BaCuCrTe3 [P21/m], (010) surface, 8.4 Å film; optB88-vdW; workfunction: 3.96 eV
HfRhCoGa [F-43m], (110) facet, slab thickness = 6.5 Å; DFT (PBEsol); net spin moment: 0.00 μ_B/atom
Sr8Sb5S [I-4], neutral Sb vacancy defect (Vac_Sb) (site 1 of 2), 28-atom host supercell, chemical potentials taken from the elemental phases; DFT (PBEsol); formation energy: 1.43 eV
LaRuGe3 [I4mm], (100) facet, slab thickness = 6.6 Å; HSE03+SOC; DOS near EF (about ±0.2 eV): 0.408 states/eV per atom
Hf4VS8Se2 [Cm], sheet, 1 layer; HSE06+D3(BJ); net spin moment: 0.07 μ_B/atom
NiCuF6 [R-3], (11-20) facet, slab thickness = 9.7 Å; vdW-DF-cx; DOS near EF (about ±0.2 eV): 0.614 states/eV per atom; spin polarization ratio near the Fermi energy: -19.31 %; largest local magnetic moment (spin contribution): 1.784 μB
SrGeOSe2 [P212121]; HSE06 hybrid DFT; calculated minimum direct energy gap: 3.498 eV [lab value: band gap 3.16 eV (UV-vis diffuse reflectance)]
Y2Sb [P4/nmm], (100) surface, 4.4 Å film; DFT (PBEsol) (remark: doubtful); DOS near EF (about ±0.2 eV): 1.554 states/eV per atom
Mn3Fe4 [R3], Pt substituting for Fe (site 2 of 2), 1 in 20; r2SCAN meta-GGA (remark: doubtful: two programs disagree under PBEsol); substitution energy E_sub: -6.18 eV
Cs2KIrF6 [Fm-3m], (110) surface, 6.4 Å film; BLYP; IP: 3.33 eV
Al2Se5 [C2/m]; DFT-LDA; electron effective mass m*: 0.25 m_e
NbW4Mo [Amm2]; DFT (PBEsol); mean atomic volume: 15.9 Å^3/atom